Computed values

compound; symmetry; system; theory; result; experiment
ScTiC2; R-3m; -; DFT-r2SCAN; calculated band gap 0.00 eV; -
BaB6O10; P21; -; DFT-r2SCAN; energy of formation -2.72 eV per atom; -
ordered Sr0.5Ca0.5SiN2; Pc, monoclinic; -; DFT-r2SCAN; "density 3.95 g/cm³; energy above competing phases 42 meV/atom; cohesive energy 5.42 eV/atom"; -
L21 ScCu2In; -; -; DFT-r2SCAN; volume 16.1 Å³ per atom; volume 16.09 Å³/atom (diffraction)
Cl1 O5 Rb1 Ru2; Cm, monoclinic; -; r2SCAN+rVV10; energy of formation -1.23 eV per atom; -
Bi2 Cs2 Ga2 O7; P-3m1, trigonal; -; DFT-r2SCAN; "density 5.69 g/cm³; energy above competing phases -21 meV/atom; cohesive energy 4.16 eV/atom"; -
Cu4 Si4 Y3; Immm, orthorhombic; -; DFT-r2SCAN; calculated band gap 0.00 eV; -
Rh9 V2 W1; R-3m, rhombohedral; -; DFT-r2SCAN; energy of formation -0.38 eV per atom; -
cesium europium chloride; Pnma, orthorhombic; -; r2SCAN+rVV10; net moment 1.40 μB per atom; -
EuOCl; R-3m; -; r2SCAN+rVV10; "density 5.59 g/cm³; energy above competing phases 51 meV/atom; cohesive energy 5.13 eV/atom"; EuOCl (P4/nmm): density 6.42 g/cm³
delafossite silver indium oxide; R-3m, rhombohedral; -; DFT-r2SCAN; energy of formation -1.24 eV per atom; -
alpha-lithium metaborate; -; temperature: 300; Boltzmann equation in PET-MAD, on a structure that the potential relaxed and DFT didn't; "share of the lattice thermal conductivity that is tunnelling between modes at 300 K by the Boltzmann equation in a learned potential 6 %; share of the heat-carrying phonons' scattering that is by four-phonon collisions at 300 K by the Boltzmann equation in a learned potential 18 %; free path beyond which half of the heat is carried at 300 K by the Boltzmann equation in a learned potential 15.3 nm"; -
Al1 Ni1 Tb1; P-62m, hexagonal; -; DFT-r2SCAN; bulk modulus 98 GPa; -
Co3 Si1 Zr2; P63/mmc, hexagonal; -; the RPA on formation and cohesion (on PBEsol's orbitals); cohesive energy by the RPA 5.45 eV per atom; -
rock salt lanthanum arsenide; -; -; DFT-PBE; volume 29.7 Å³ per atom; volume 28.72 Å³/atom (diffraction)
Au1 Na1 S1; P42/ncm, tetragonal; -; DFT-PBE; volume 24.0 Å³ per atom; -
Sr3Sc2O5Cl2; I4/mmm; -; DFT-r2SCAN; net moment 0.00 μB per atom; -
Cl6 Rb2 Se1; Fm-3m, cubic; -; AFQMC on the volume (against r2SCAN+rVV10); correction by AFQMC to the volume -2.0 %; -
chromium germanium telluride; R-3, rhombohedral; -; DFT-PBE; volume 31.4 Å³ per atom; volume 27.36 Å³/atom (270 K, diffraction)
Ba1 Cu1 Ge3; I4mm, tetragonal; -; DFT-r2SCAN; volume 21.2 Å³ per atom; -
Cs3Sn3SiCl13; P-3; -; HSEsol; net moment 0.00 μB per atom; -
Ba1 F6 Lu1 Tl1; P-6, hexagonal; -; DFT-r2SCAN; electronic permittivity by r2SCAN 2.93; -
Eu2 N1 O3 P1; P-3m1, trigonal; -; r2SCAN+U, with Eu²⁺ and U = 5 eV; "position of the lowest empty 4f level by r2SCAN+U 9.6 eV; position of the highest filled 4f level by r2SCAN+U -0.5 eV"; -
Pt2 Sc3; R-3, rhombohedral; compare: structure; LDA against the same structure; energy in LDA above the lower structure in its try's report 32 meV per atom; -
Al1 Mg2 Sc1 Se5; P3m1, trigonal; -; LAK; calculated excess of the least direct gap over the band gap in LAK 0.45 eV; -
lithium chloride monoammoniate; Cmc21, orthorhombic; -; DFT-r2SCAN; electronic permittivity by r2SCAN 2.34; -
Li1 Na1 S1; P4/nmm, tetragonal; -; DFT-r2SCAN; electronic permittivity by r2SCAN 3.61; -
Ga1 Hg2 Te4 Tl1; I-42m, tetragonal; -; DFT-HSE06; calculated band gap 0.00 eV; -
Hg1 K2 Se2; Ibam, orthorhombic; -; r2SCAN+rVV10; "shear modulus 8 GPa; Young's modulus 21 GPa"; -
Co2 Mn1; P-3m1, trigonal; -; DFT-r2SCAN; volume 11.8 Å³ per atom; -
cubic perovskite CsYbF3; -; -; DFT-PBE; volume 20.4 Å³ per atom; -
As1 Mn1 Ru1; Pnma, orthorhombic; -; DFT-r2SCAN; "largest atomic moment 3.96 μB; magnetisation 0.00 T; size of the spin polarisation at Fermi level 0.0 %; lead of parallel spins over the best other order -19 meV per magnetic atom"; As1 Mn1 Ru1 (P-62m): net moment 1.32 μB/atom (from the saturation magnetisation)